Simulation summary

formula & symmetry & system & method & remark & magnetic moment per atom [μB/atom] & measured \\
\hline
NiMn2SnO6 & R3 & +3% biaxial strain in the (0001) plane & MS2 & - & 0.6 & - \\
CrTaTe4 & P2/m & -2% uniaxial strain along [010] & DFT-LDA & - & 0.4 & - \\
FePO3 & R3m & - & LAK & - & 0.0 & - \\
CoPt2Ni & Cmmm & under biaxial strain of -0.75% in the (100) plane & GGA-PBEsol & not the ground state & 0.0 & - \\
CoPdCu & P-3m1 & under biaxial strain of -1.5% in the (0001) plane & PW91 & - & 0.6 & - \\
MgFeGe & P-62m & - & GGA-PBEsol & - & 0.6 & - \\
YTiO3 & P63/mmc & lattice parameters set to YScO3 values & r²SCAN & - & 0.0 & unstrained YTiO3 (orthorhombic GdFeO3-type perovskite, Pnma): saturation moment per atom = 0.16 μB (single crystal, magnetometry) \\
RuFe & Cmmm & - & LDA (VWN) & - & 1.5 & - \\
BeFeNi2 & P4/mmm & +2.25% biaxial strain in (001), no Poisson relaxation & optB88-vdW & - & 0.8 & - \\
Sr2TiFeO6 & Fm-3m & +1.5% strain applied along the [110] axis & r²SCAN & doubtful & 0.4 & - \\
KYCo2O6 & P4/mmm & - & AM05 & - & 0.4 & - \\
Au3Fe & C2/m & - & GGA-PBE & - & 0.8 & Au3Fe (alloy, Fm-3m): saturation moment per atom = 0.725 μB \\